Calculated properties

In experiments on V3Si (Pm-3n), the formation enthalpy is -163 kJ/mol, or -0.423 eV per atom (give or take 0.018, at 298.15 K, by fluorine combustion calorimetry). When V3Si (Fm-3m) is calculated with vdW-DF2 (remark: doubtful: it includes the strain energy of another functional's geometry), the formation energy is -0.1 eV atom⁻¹.

When a sheet of ordered W$_{0.5}$Mo$_{0.5}$O$_3$ is calculated with HSE06, the computed band-gap energy is 1.2 eV.

When GaN (gallium mononitride) (+3.6% (11$\bar{2}$0) biaxial strain, out-of-plane dimension fixed) is calculated with PBEsol, the E$_{strained}$ − E$_{unstrained}$ is 38.31 meV per atom and the average in-plane normal stress (+ tensile, − compressive) is 14.09 GPa.

We ran PBEsol on 4H-SiC (P63mc) (-1% uniaxial strain along [11-20]) and found that its E$_{strained}$ − E$_{unstrained}$ is 1.750 meV per atom and its σ$_{uniaxial}$ (tensile > 0) is -4.761 GPa.

When a sheet of CdI$_2$ (cadmium diiodide) is calculated with PBE0@PBE, the conduction band minimum below the vacuum level is 3.3 eV.

Experimentally, unstrained TiO2 (anatase, I41/amd) has a smallest direct gap of 3.98 eV (experiment quoted from earlier work). When titanium(IV) oxide-II (#60) (+1% [001] uniaxial strain, lateral dimensions fixed) is calculated with vdW-DF-C09, the computed minimum direct band gap is 2.631 eV.

When ordered Sn$_{0.5}$Ge$_{0.5}$Se$_2$ (#2) is calculated with LDA (remark: doubtful: it includes the strain energy of another functional's geometry), the energy relative to the C2/m ordering is -0.214 meV per atom.

When CoPtCu2 (P4mm) is calculated with PBE, the magnetic moment per atom is 0.5 μB per atom.

When Al6 As1 P5 (#8) is calculated with WC (remark: doubtful), the m$_e$* is 0.20 m0.

We ran PBE on Ba2ScTaO6 (Pmm2) (-2% biaxial strain in the (010) plane) and found that its hole effective mass m$_h$* harmonically averaged over directions is 1.608 m0.

When Cd1 O4 Sn2 Zn1 (#25) (at a pressure of 6 GPa) is calculated with r2SCAN+D3(BJ), the electronic DOS in a window of about ±0.2 eV centered on the Fermi energy is 0.105 states/eV per atom.

We ran PBE on C1 N1 Ti2 (#123) and found that its formation energy is -1.4 eV atom⁻¹.

Measurements on Al2Te3 (hexagonal, P63mc) find a band gap of 2.2 eV. We ran PBE+D3(BJ) on Al$_2$Te$_3$ (dialuminum tritelluride) (#9) and found that its computed minimum direct band gap is 1.351 eV.

We ran rigid-ion Morse (force field) on Co1 Mg1 O2 (#156) (remark: not the ground state) and found that its atomic volume is 12 A^3/atom.

When Mo1 N5 Ta2 W2 (#156) ((0001) plane strained biaxially by +1.6%) is calculated with PBEsol (remark: doubtful: the k-mesh, or the interpolation on it, may be too coarse), the electronic DOS in a window of about ±0.2 eV centered on the Fermi energy is 0.401 states/eV per atom.

When Ag1 Cs1 I6 In1 Rb1 (#216) is calculated with PET-MAD-S 1.6 (machine-learned potential), the compression modulus is 23 GPa.